Simulation summary

YZnAsO (space group P4/nmm) | r2SCAN meta-GGA | theoretical band gap E_g 1.60 eV; vs measured: band gap = 1.9 eV (optical)
PdCuTe2Se2 (space group P2), (2+2) SL | HSE06 hybrid DFT | theoretical band gap E_g 0.00 eV